First-principles data

In experiments on MoSSe (Janus 1H monolayer, P3m1), the optical gap is 1.75 eV (monolayer, 77 K, photoluminescence).
Q: What does PBE0 give for MoSSe in P-6m2 (-2% biaxial strain in the (0001) plane)?
A: The calculated band gap is 2.04 eV.

Q: What does GLLB-SC give for a 2D slab of Cu₂WS₂Se₂ (biaxially strained in plane by -0.8%)?
A: The calculated band gap is 2.20 eV.